formula, space group, case, method, remark, result, experiment
Ni3Ir, Pmm2, -, r2SCAN with spin–orbit coupling, -, m_orb(Ir) for M ∥ c 0.113 μ_B; orbital moment μ_L of Ir for b-axis magnetisation 0.080 μ_B, -
Re₂SbO₆, C2/c, n-type carriers, r2SCAN with spin–orbit coupling, "The undoped crystal's own electrons and holes change the coefficient by 10 μV/K or more up to 10²¹ per cm³ at 300 K, up to 10²¹ at 600 K and up to 10²¹ at 900 K, and the second set's often at heavier doping and lower temperature too. Those values hang on the overlap, and on giving electrons and holes the same relaxation time. r2SCAN can close a real gap. HSE06 gives these bands no gap", 300 K Seebeck coefficient when doped to 1e+20 carriers per cubic centimeter -8 μV/K, -
Sr₃GeO (010) covered by MoSi₂ (001), -, -, r2SCAN+rVV10, this method failed a lab check: work of separation, work of separation 1.72 J/m^2, -
2-manganese tetraphosphide, P1̄, on the r2SCAN structure, G0W0 from r2SCAN, -, calculated lowest direct bandgap 0.89 eV, "MnP4 (monoclinic 8-layer (8L), C2/c): band gap 0.28 eV (single crystal, thermal gap, twice the resistivity activation energy, resistivity vs temperature)"
Ti6NiCu, I4/mmm, -, r2SCAN with spin–orbit coupling, -, magnetic anisotropy constant K 0.0065 MJ/m³; magnetocrystalline anisotropy energy 0.0050 meV per magnetic atom, -
1T-VSe2, P-3m1, -, r2SCAN0, -, E_form -1.03 eV atom⁻¹, -
Fm-3m Ir(111) on I-42d SiO2(100), -, -, r2SCAN+rVV10, -, dipole potential step across the interface -0.12 eV, -
monoclinic copper germanium sulfide, -, on the r2SCAN structure, G0W0 from HSE06, -, calculated E_gap 1.42 eV, band gap 1.59 eV (exciton photoluminescence)
VCuK₂Se₄, Fddd, -, r2SCAN with spin–orbit coupling, "The undoped crystal's own electrons and holes change the coefficient by 10 μV/K or more up to 10¹⁸ per cm³ at 900 K, and the second set's often at heavier doping and lower temperature too. Those values hang on the gap, and on giving electrons and holes the same relaxation time. r2SCAN usually makes a gap too narrow", Seebeck coefficient along b at zero doping and T = 600 K 6 μV/K; Seebeck coefficient along b at zero doping and T = 900 K 8 μV/K, -
AuMnTi₂, P4/mmm, Au-197 Moessbauer spectrometry, r²SCAN, -, Au Mössbauer ΔE_Q -1.74 mm/s; electric field gradient (EFG) V_zz at gold nuclei -16.4 ×10²¹ V/m²; electric field gradient asymmetry η at the gold nucleus 0.00, -
amorphous FeNbMoB alloy (atomic ratio Fe:Nb:Mo:B = 57:11:9:23), -, -, r²SCAN, a learned potential made the glass; the density missed its lab check, mean coordination by solid-angle shells 11.927; mean bond length by solid-angle shells 2.533 Å, -
ordered MoSe₁.₅S₀.₅, P6̄m2, -, r2SCAN with spin–orbit coupling, "The undoped crystal's own electrons and holes change the coefficient by 10 μV/K or more up to 10¹⁹ per cm³ at 600 K and up to 10¹⁹ at 900 K, and the second set's often at heavier doping and lower temperature too. Those values, of which some even have their sign reversed, hang on the gap, and on giving electrons and holes the same relaxation time. r2SCAN usually makes a gap too narrow", thermoelectric power of the undoped crystal parallel to the c axis at 300 K 874 μV/K; thermoelectric power of the undoped crystal parallel to the c axis at 600 K 565 μV/K, -
IrSr₄Cl₃, P2/c, -, r2SCAN+rVV10, -, N(E_F) 0.12 per eV per atom, -
amorphous Ba0.8La0.2O1.1 on Si, -, -, r²SCAN, a learned potential made the glass; this method failed its lab check, dielectric layer mass density 5.394 g cm⁻³; insulator ε_∞ 3.766, -
sodium zinc phosphate (NaZnPO₄), P2₁/c, at 300 K, r²SCAN, -, lattice thermal conductivity (k_L) 2.3 W/m·K; lattice thermal conductivity without isotope scattering 2.3 W/m·K; lattice thermal conductivity of a polycrystal with 100 nm grains 1.7 W/m·K; phonon thermal diffusivity 1.1 mm²/s; heat-capacity-weighted phonon–phonon linewidth in per cent of frequency 3.2, -
BiAuLa, P6₃/mmc, -, r2SCAN+rVV10, -, electric field gradient (EFG) V_zz at gold nuclei -12.0 ×10²¹ V/m²; electric field gradient asymmetry η at the gold nucleus 0.00; size of the Au NMR quadrupolar coupling C_Q 159 MHz; highest-frequency Au NQR line 79.6 MHz, -